Simulation summary

BCrF6In (P1), parallel spins by GGA-PBEsol → magnetization M 0.4 μB/atom
Zr2MoAu (P4/mmm) by PBEsol+DMFT → highest long-lived on-site d-electron moment in the paramagnetic (PM) phase 0.086 μ_B, max. instantaneous d moment 1.702 μ_B, m*/m_band 1.036
ordered Sc2GeTe0.25Se0.75 (R-3m) by r2SCAN+SOC → calculated bandgap 0.0 eV
B3FO9Sr5 (Cm) by r²SCAN (remark: doubtful) → harmonic average of the effective mass of holes over crystal directions 3.212 m₀
Ba2TiSnO6 (Fm-3m) by HSEsol → calculated bandgap 4.4 eV
Ca2Ti2O5 (P4/mmm) by DFT-LDA → formation enthalpy -3.3 eV/atom
AsAt3P2Sr6 (C2/c) by HSE → calculated bandgap 2.3 eV
Cd2InLiSe4 (I-42m), biaxially strained by -3% in the (001) plane by PBE0 → calculated direct band gap 2.633 eV
full-Heusler Co2SnTi, biaxially strained by +1.5% in the (110) plane by GGA-PBEsol → average DOS within approximately ±0.2 eV of the Fermi level 0.416 states/eV per atom, average electron speed at the Fermi level 2.684 10⁵ m/s, spin polarization P close to the Fermi level 32.41 %, largest atomic spin magnetic moment 1.022 μ_B, ΔE vs. the undeformed cell 5.752 meV atom⁻¹, average in-plane normal stress (+ tensile, − compressive) 4.641 GPa; vs experimental value: unstrained Co2SnTi (Fm-3m): ordered moment = 1.03 μB (for Co, Moment per Co)
ScCo2Sn (Pm-3m) by DFT-LDA → magnetization M 0.2 μB/atom; vs experimental value: ScCo2Sn (Fm-3m): saturation moment per atom = 0.255 μB (at 4.2 or 5 K)
L12 Fe3Pt, biaxially strained by +0.5% in the (111) plane by LAK → calculated bandgap 0.0 eV
AlBa7Bi2O2 (I4/mmm) by vdW-DF-cx → calculated bandgap 0.0 eV